DFT results

MS2 predicts that NbSF$_{2}$ (P4/mmm) has a V/N of 19.4 A^3/atom. PBE predicts that SrH$_{4}$As$_{2}$O$_{8}$ (P-1) has a V/N of 12.4 A^3/atom. PBE gives NiFe (C2/m) (+3% uniaxial strain along [010]) a density of electronic states g(E) within roughly 0.2 eV on either side of the Fermi level of 0.952 states/eV per atom, an average Fermi velocity of 2.672 10⁵ m/s, a spin polarization ratio near the Fermi energy of -64.76 %, a highest spin moment of any atom of 2.651 μ_B, a strain energy E$_{s}$ of 6.935 meV per atom and a σ$_{uniaxial}$ (tensile > 0) of 6.069 GPa. As measured, unstrained Fe0.5Ni0.5 (alloy, Fm-3m) has an ordered moment of 2.6 μB (for Fe, neutron diffraction and magnetometry). WC gives CaO (+2% biaxial strain in the (001) plane) a V/N of 14.0 A^3/atom. In the lab, unstrained CaO (Fm-3m) shows a volume of 13.97 Å³/atom (293 K, diffraction). SevenNet-0 (machine-learned potential) predicts that GeSi3 (P3m1) has a lowest zone-center optical phonon frequency (negative if imaginary) of 114.8 cm-1. rev-vdW-DF2 gives SnWSe4 (P2/m) (at 4 GPa) a unit-cell edge length a of 5.528 angstrom, a b-axis lattice constant of 3.506 angstrom, a cell length c of 6.845 angstrom, a D$_{calc}$ of 7.757 g/cc and an average nearest-neighbor distance of 2.560 angstrom. PBEsol predicts that TaNbO$_{4}$ (Cmmm) has a density of electronic states g(E) within roughly 0.2 eV on either side of the Fermi level of 0.464 states/eV per atom. rev-vdW-DF2 predicts that Zr2Ge2PF (P4mm) has a theoretical E$_{g}$ of 0.00 eV.